Computed values

| formula | space group | system | lab value | theory | remark | result |
|---|---|---|---|---|---|---|
| zinc-blende Si0.5Ge0.5 | - | (001) plane strained biaxially by +1.5% | Si0.5Ge0.5 (diamond-type random alloy, Fd-3m): highest zone-centre phonon = 490 cm⁻¹ (film, 300 K, Raman scattering) | SevenNet-0 (machine-learned potential) | without LO-TO splitting | highest-frequency Γ mode without LO–TO splitting 330 cm-1 |
| L10 CoPt | P4/mmm, No. 123 | - | - | GGA-PBEsol | - | Drude plasma frequency for light polarized along c 6.614 eV; bulk resistivity × MFP, directional mean 5.965 10⁻¹⁶ Ω m²; basal-plane ρλ 5.617 10⁻¹⁶ Ω m²; ρ_0 × λ (∥ c) 6.808 10⁻¹⁶ Ω m² |
| As1 In2 N1 | R3m, No. 160 | - | - | PET-MAD-S 1.6 (machine-learned potential) | - | cell volume per atom 21.4 Å3/atom |
| Au1 Hf2 | I4/mmm, No. 139 | - | volume = 20.19 Å³/atom (diffraction) | AM05 | - | cell volume per atom 19.6 Å3/atom |